Simulation summary

At the r²SCAN level, monoclinic VIrS₄ (space group No. 14) (under 5 GPa pressure) shows a magnetization M of 0.34 μB/atom. At the SCAN level, L10 NiPt (space group No. 123) shows a magnetization M of 0.64 μB/atom. Measurements on NiPt (disordered, Fm-3m) find a saturation moment per atom of 0.25 μB (disordered, vibrating sample magnetometer). At the SCAN level, a sheet of CrCl3 shows a magnetization M of 0.75 μB/atom. According to PBEsol, monoclinic vanadium(III) oxychloride (space group No. 13) has a magnetization M of 0.00 μB/atom. At the LDA level, hexagonal Fe₄HgPb (space group No. 187) (in the unit cell of Ru₄HgPb) (remark: doubtful) shows a magnetization M of 1.75 μB/atom. At the PBEsol level, α-manganese telluride (space group No. 194) (-0.5% [1-100] uniaxial strain) shows a magnetization M of 0.00 μB/atom. According to r²SCAN, tetragonal MnFePdNi₅ (space group No. 123) (remark: doubtful) has a magnetization M of 1.32 μB/atom. According to r²SCAN, monoclinic Li₂Ni₃GaO₆ (space group No. 5) has a magnetization M of 0.42 μB/atom. According to r²SCAN, orthorhombic Pt₃CoNi₈ (space group No. 47) has a magnetization M of 0.78 μB/atom. According to r²SCAN, cubic RePdAgIn (space group No. 216) has a magnetization M of 0.65 μB/atom. According to PBE, CoAg3 (space group P-6m2) (-2% biaxial strain in the (0001) plane) has a magnetization M of 0.42 μB/atom. According to PBEsol, orthorhombic CrNbS₄ (space group No. 65) has a magnetization M of 0.41 μB/atom. At the LDA level, rhombohedral Ca₂LaRuO₆ (space group No. 148) shows a magnetization M of 0.30 μB/atom. At the LDA level, La2CoSnO6 (space group Fm-3m) (at 2.5 GPa) shows a magnetization M of 0.00 μB/atom. At the PBEsol level, tetragonal MnFePd₃Ni₃ (space group No. 115) ((100) biaxial strain, ε_∥ = -2.4%, ε_⊥ = 0) shows a magnetization M of 1.18 μB/atom. According to PBEsol, tetragonal Fe₅Co₃Pt₂ (space group No. 123) has a magnetization M of 1.98 μB/atom. According to PBE, rhombohedral AsMn₂SbO₆ (space group No. 160) (biaxial ε_∥ = +1.5%, (0001) plane) has a magnetization M of 0.80 μB/atom. At the rev-vdW-DF2 level, trigonal Cr₂PtSe₂Te₄ (space group No. 156) ((0001) biaxial strain, ε_∥ = +3%, ε_⊥ = 0) shows a magnetization M of 0.58 μB/atom. According to r²SCAN, tetragonal LiPdMnF₆ (space group No. 102) has a magnetization M of 0.44 μB/atom. At the PBEsol level, a two-dimensional structure of NdLaSe₆ (in the unit cell of NdLaTe₆) shows a magnetization M of 0.37 μB/atom. At the vdW-DF-cx level, orthorhombic TaVS₅ (space group No. 38) (in the unit cell of TaNbS₅) shows a magnetization M of 0.09 μB/atom. According to PBE+D3(BJ), WVSSe3 (space group P3m1) (on the lattice of WMoSSe3) has a magnetization M of 0.15 μB/atom. According to RPBE, tetragonal MnCoNiAl (space group No. 99) (applied [110]–[001] shear of +2.25%) has a magnetization M of 1.15 μB/atom. In the lab, unstrained MnCoNiAl (alloy, Pm-3m) shows a saturation moment per atom of 1.175 μB (5 K, magnetisation isotherm to 50 kOe). At the PBE level, orthorhombic HfTiFe₂H₂ (space group No. 38) (biaxial ε_∥ = +0.8%, (001) plane) (remark: doubtful) shows a magnetization M of 0.06 μB/atom.